DFT results

We ran SevenNet-0 (machine-learned potential) on rhombohedral trinickel tellurate (Ni$_{3}$TeO$_{6}$) (R3, #146) (biaxially strained by +1% in the (0001) plane) and found that its volume is 10.9 Å³/atom. Experiment gives unstrained Ni3TeO6 (R3) a volume of 10.37 Å³/atom (292 K, diffraction).
We ran PBEsol on tetragonal FeO$_{2}$Sr (P4/mmm, #123) (biaxially strained by +1.6% in the (001) plane) and found that its volume is 13.0 Å³/atom. When unstrained FeO2Sr (P4/mmm) is measured, the volume is 13.84 Å³/atom (diffraction).
We ran PBE on monoclinic Al$_{2}$BGaSb$_{4}$ (Cm, #8) and found that its volume is 26.9 Å³/atom.
When monoclinic AsHgInS$_{3}$ (Cc, #9) is calculated with PBE, the volume is 26.6 Å³/atom.
When cubic lanthanum iron oxide (LaFeO$_{3}$) (Pm$\bar{3}$m, #221) (P = 3 GPa) is calculated with MACE-MPA-0 (machine-learned potential), the volume is 12.1 Å³/atom. As measured, LaFeO3 (Pnma) at ambient pressure has a volume of 12.10 Å³/atom (50 K, diffraction).
When orthorhombic MoO$_{6}$S (Pmn2$_{1}$, #31) is calculated with LDA, the volume is 12.7 Å³/atom. When MoO6S (C2/c) is measured, the volume is 14.02 Å³/atom (diffraction).
We ran r2SCAN on alpha′-Ag$_{3}$In (Pm$\bar{3}$m, #221) and found that its volume is 18.4 Å³/atom. Measurements on Ag3In (Pm-3m) find a volume of 17.79 Å³/atom (diffraction).
We ran PET-MAD-S 1.6 (machine-learned potential) on Ge2SiN4 (Cc) (at 8 GPa) and found that its volume is 10.3 Å³/atom.
We ran PET-OMat-S (machine-learned potential) on rhombohedral Li$_{2}$O$_{6}$SnW (R3, #146) and found that its volume is 10.9 Å³/atom.
When rhombohedral gallium mononitride (GaN) (R$\bar{3}$m, #166) is calculated with PBEsol, the volume is 11.9 Å³/atom. In the lab, GaN (P63mc) shows a volume of 11.52 Å³/atom (diffraction).
We ran WC on rhombohedral NiPd (R$\bar{3}$m, #166) and found that its volume is 12.8 Å³/atom.
We ran LDA on tetragonal O$_{6}$SnSr$_{2}$Ta (P4/mmm, #123) and found that its volume is 13.2 Å³/atom.
We ran PBE on monoclinic Al$_{2}$In$_{2}$N$_{5}$Y (Cm, #8) (uniaxial strain ∥ [010]: -2%) and found that its volume is 13.9 Å³/atom.
We ran MACE-MPA-0 (machine-learned potential) on cubic potassium bromide (KBr) (Pm$\bar{3}$m, #221) and found that its volume is 33.2 Å³/atom. When KBr (Fm-3m) is measured, the volume is 35.69 Å³/atom (diffraction).
We ran PBEsol on rhombohedral GaInN$_{2}$ (R$\bar{3}$m, #166) (biaxially strained by -3.6% in the (0001) plane) and found that its volume is 10.4 Å³/atom.
When ZrWSn2Se4S4 (C2/m) (-0.75% biaxial strain in the (100) plane) is calculated with r2SCAN, the volume is 25.1 Å³/atom.
We ran MACE-MPA-0 (machine-learned potential) on FeCo3 (Cmmm) (+0.75% uniaxial strain along [001]) and found that its volume is 11.2 Å³/atom.
We ran PET-MAD-S 1.6 (machine-learned potential) on L21 AgAuZn$_{2}$ and found that its volume is 15.6 Å³/atom. In the lab, it shows a volume of 15.60 Å³/atom (diffraction).
We ran PET-OMat-S (machine-learned potential) on trigonal CGe$_{5}$Si$_{2}$ (P3m1, #156) and found that its volume is 19.9 Å³/atom.
We ran PET-MAD-S 1.6+D3(BJ) (machine-learned potential) on zinc-blende cadmium(II) telluride and found that its volume is 34.5 Å³/atom. As measured, CdTe (F-43m) has a volume of 34.01 Å³/atom (diffraction).
We ran PBEsol on InMnF3 (R3m) and found that its volume is 15.2 Å³/atom.
We ran rigid-ion Morse (force field) on rhombohedral MgNiO$_{6}$Ti$_{2}$ (R3, #146) (biaxially strained by +2% in the (0001) plane) and found that its volume is 10.8 Å³/atom.
We ran SevenNet-l3i5 (machine-learned potential) on orthorhombic mercury(II) sulfate (HgSO$_{4}$) (Pmn2$_{1}$, #31) and found that its volume is 13.7 Å³/atom. Experimentally, it has a volume of 12.65 Å³/atom (diffraction).
We ran PBE on monoclinic GeSiTi (P2, #3) (P = 4 GPa) and found that its volume is 14.7 Å³/atom.